At the r2SCAN level, the (111) surface of CaCu6O8 (Fm-3m) shows an adsorption energy E_ads of H at the r2SCAN level of -1.71 eV, a r²SCAN adsorption energy of CH3 of -0.21 eV and a r2SCAN adsorption energy of H relative to that of CH3 of -1.51 eV.
According to r2SCAN+rVV10, Cs4CaI6 (R-3c) has a shear modulus of 7 GPa and a Young modulus of 18 GPa.
At the LDA level, a (10-11) slab of rhombohedral Ti3ON (R3c) shows an E_surf of 2.6 J/m².
According to r2SCAN, tetragonal Ni2PtCu (P4/mmm) has a volume of 12 Å³/atom.
According to vdW-DF3-opt2, hexagonal niobium diselenide (NbSe2) (P63/mmc) has a volume of 21 Å³/atom. Experiment gives it a volume of 21.44 Å³/atom (diffraction).
At the r2SCAN+rVV10 level, tetragonal CdGa2SnAs4 (I-4) shows a volume of 25 Å³/atom.
At the HSE06 level, orthorhombic BaLaCuTe3 (Pnma) shows a calculated Eg (direct) of 1.42 eV.
According to r2SCAN+rVV10, cubic sodium oxide (Na2O) (Fm-3m) has a calculated electronic band gap of 2.6 eV.
At the r2SCAN level, a (2 0 1) slab of monoclinic Sc4Te5 (C2/m) shows a vacuum work function of 4.0 eV.
According to r2SCAN, a (1 0 4) slab of tetragonal Ba3YMg4 (P4/mmm) has a vacuum work function of 2.8 eV.
According to r2SCAN, a (0 0 1) slab of orthorhombic strontium orthoplumbate (Sr2PbO4) (Pbam) has an E_surf of 1.0 J/m².
According to r2SCAN+rVV10, the (2-11) surface of WIn3Al8Sb12 (P1) has an E_surf of 0.7 J/m².
According to optB86b-vdW, monoclinic KInO (C2/m) has a calculated electronic band gap of 0.5 eV.
At the DD-RSH-CAM with spin-orbit coupling level, monoclinic indium fluoride (InF3) (C2/m) shows a calculated smallest vertical gap relative to the band gap Eg, both from DD-RSH-CAM of 0.16 eV.
According to r2SCAN, orthorhombic Na3Au2Sn (Fmm2) has a ρ of 6.91 g/cc, an E_hull (compound itself excluded from the hull) of 26 meV per atom, a crystal binding energy relative to isolated atoms of 2.56 eV/atom and a DOS at EF of 0.24 per eV per atom.
At the r2SCAN+rVV10 level, schafarzikite-type zinc antimonite shows a ρ of 5.82 g/cc, an E_hull (compound itself excluded from the hull) of -10 meV per atom and a crystal binding energy relative to isolated atoms of 4.19 eV/atom.